## SrAg2Ge2 (I4/mmm)
DFT-PBEsol results
mass density: 7.147 g/cm^3
mean nearest-neighbour distance: 2.711 Å
cell parameter a: 4.419 Å
c-axis lattice parameter: 10.67 Å
average Ge-site bond length (5 nearest neighbors): 2.601 Å
observed: a = 4.45, c = 10.85 Å (ThCr2Si2 type)

## NiAs-type AsTi (P63/mmc, hexagonal)
DFT-PBEsol results
mass density: 5.956 g/cm^3
mean nearest-neighbour distance: 2.578 Å
cell parameter a: 3.606 Å
c-axis lattice parameter: 6.080 Å
average Ti-site bond length (8 nearest neighbors): 2.693 Å
observed: a = 3.645, c = 6.109 Å (β, anti-NiAs type, 298 K)

## ClHLi2 (P4/mmm, tetragonal)
DFT-PBEsol results
mass density: 1.568 g/cm^3
mean nearest-neighbour distance: 2.350 Å
Cl–neighbour distance averaged over the 6 closest atoms: 2.371 Å
H–neighbour distance averaged over the 6 closest atoms: 2.371 Å

## GeMo (P-6m2, hexagonal)
DFT-PBEsol results
mass density: 9.002 g/cm^3
mean nearest-neighbour distance: 2.559 Å
cell parameter a: 3.168 Å
c-axis lattice parameter: 3.578 Å
average Ge-site bond length (6 nearest neighbors): 2.559 Å

## NaO2Y (R-3m, rhombohedral)
DFT-PBEsol results
mass density: 4.361 g/cm^3
mean nearest-neighbour distance: 2.337 Å
cell parameter a: 3.388 Å
c-axis lattice parameter: 16.53 Å
average O-site bond length (6 nearest neighbors): 2.399 Å
observed: a = 3.405, c = 16.601 Å (powder XRD)

## rock-salt CsF (Fm-3m, cubic)
DFT-PBEsol results
mass density: 4.771 g/cm^3
mean nearest-neighbour distance: 2.979 Å
cell parameter a: 5.958 Å
average Cs-site bond length (6 nearest neighbors): 2.979 Å
observed: density = 4.627 g/cm³ (NaCl structure), a = 6.01 Å (rock-salt, 298 K)

## PdSiZr (F-43m, cubic)
DFT-PBEsol results
mass density: 6.819 g/cm^3
mean nearest-neighbour distance: 2.613 Å
cell parameter a: 6.036 Å
average Zr-site bond length (4 nearest neighbors): 2.613 Å

## Hg3Zr (Pm-3m, cubic)
DFT-PBEsol results
mass density: 13.79 g/cm^3
mean nearest-neighbour distance: 3.090 Å
cell parameter a: 4.370 Å
average Hg-site bond length (12 nearest neighbors): 3.090 Å
observed: a = 4.365 Å (ordered Cu3Au type)

## CdMg2S3 (I-4m2)
DFT-PBEsol results
mass density: 3.061 g/cm^3
mean nearest-neighbour distance: 2.458 Å
cell parameter a: 4.050 Å
c-axis lattice parameter: 17.02 Å
average Mg-site bond length (4 nearest neighbors): 2.448 Å

## AgMo (Cmme)
DFT (r2SCAN) results
mass density: 10.25 g/cm^3
mean nearest-neighbour distance: 2.688 Å
cell parameter a: 3.186 Å
lattice constant b: 4.470 Å
c-axis lattice parameter: 9.277 Å
average Ag-site bond length (14 nearest neighbors): 2.995 Å

## Li3AuO (Pm-3m)
DFT (r2SCAN) results
mass density: 6.457 g/cm^3
mean nearest-neighbour distance: 2.121 Å
cell parameter a: 3.917 Å
average Li-site bond length (2 nearest neighbors): 1.959 Å

## CaS2Sr (P4/mmm, tetragonal)
DFT-PBEsol results
mass density: 3.226 g/cm^3
mean nearest-neighbour distance: 2.911 Å
Ca–neighbour distance averaged over the 6 closest atoms: 2.912 Å
Sr–neighbour distance averaged over the 6 closest atoms: 2.912 Å

## HgLiN (F-43m, cubic)
DFT-PBEsol results
mass density: 9.214 g/cm^3
mean nearest-neighbour distance: 2.349 Å
cell parameter a: 5.426 Å
average Hg-site bond length (4 nearest neighbors): 2.349 Å

## zinc-blende ZnSe (F-43m), -0.8% uniaxial strain along [001]
DFT-PBEsol results
mass density: 5.384 g/cm^3
mean nearest-neighbour distance: 2.436 Å
minimum first-shell distance around Zn: 2.436 Å
maximum first-shell bond length around zinc: 2.436 Å
average lateral strain: 0.304 %
observed: unstrained ZnSe (cubic, F-43m): density = 5.26 g/cm³

## PtCu (P63/mmc)
DFT (r2SCAN) results
mass density: 14.24 g/cm^3
mean nearest-neighbour distance: 2.439 Å
cell parameter a: 3.836 Å
c-axis lattice parameter: 4.733 Å
average Pt-site bond length (6 nearest neighbors): 2.511 Å
observed: PtCu (hongshiite, R-3m): density = 15.75 g/cm³

## half-Heusler MgPtSb
DFT-PBEsol results
mass density: 9.180 g/cm^3
mean nearest-neighbour distance: 2.716 Å
cell parameter a: 6.273 Å
average Mg-site bond length (4 nearest neighbors): 2.716 Å
observed: a = 6.263 Å (filled zincblende type)

## Al2GaP3 (P3m1, trigonal)
DFT-PBEsol results
mass density: 2.945 g/cm^3
mean nearest-neighbour distance: 2.363 Å
cell parameter a: 3.862 Å
c-axis lattice parameter: 9.458 Å
average Al-site bond length (4 nearest neighbors): 2.366 Å

## fluorite-type H2Sc
DFT-PBEsol results
mass density: 2.957 g/cm^3
mean nearest-neighbour distance: 2.046 Å
cell parameter a: 4.726 Å
average Sc-site bond length (8 nearest neighbors): 2.046 Å
observed: density = 2.851 g/cm³ (X-ray), a = 4.783 Å (cubic)

## CaIn2 (P63/mmc, hexagonal)
DFT-PBEsol results
mass density: 5.708 g/cm^3
mean nearest-neighbour distance: 3.007 Å
cell parameter a: 4.872 Å
c-axis lattice parameter: 7.633 Å
average Ca-site bond length (14 nearest neighbors): 3.470 Å
observed: a = 4.9, c = 7.75 Å (CaIn2 type)

## layered LiO2Rh (R-3m, rhombohedral)
DFT-PBEsol results
mass density: 6.328 g/cm^3
mean nearest-neighbour distance: 2.078 Å
cell parameter a: 3.046 Å
c-axis lattice parameter: 13.90 Å
average Li-site bond length (6 nearest neighbors): 2.166 Å
observed: a = 3.02, c = 14.3 Å (CsCl2I type)

## VFeP (F-43m)
DFT-PBEsol results
mass density: 6.205 g/cm^3
mean nearest-neighbour distance: 2.288 Å
cell parameter a: 5.283 Å
average P-site bond length (4 nearest neighbors): 2.288 Å

## CHfTa (P3m1, trigonal)
DFT-PBEsol results
mass density: 14.08 g/cm^3
mean nearest-neighbour distance: 2.209 Å
cell parameter a: 3.153 Å
c-axis lattice parameter: 5.089 Å
average Ta-site bond length (3 nearest neighbors): 2.184 Å

## B1 BeO
DFT-PBEsol results
mass density: 3.494 g/cm^3
mean nearest-neighbour distance: 1.811 Å
cell parameter a: 3.623 Å
shortest interatomic distance involving Be: 1.811 Å
observed: BeO (bromellite, wurtzite type, P63mc): density = 3.017 g/cm³

## zinc-blende GaN (F-43m, cubic)
DFT-PBEsol results
mass density: 6.117 g/cm^3
mean nearest-neighbour distance: 1.947 Å
cell parameter a: 4.497 Å
average Ga-site bond length (4 nearest neighbors): 1.947 Å
observed: density = 6.095 g/cm³ (zincblende), a = 4.52 Å (cubic, 300 K)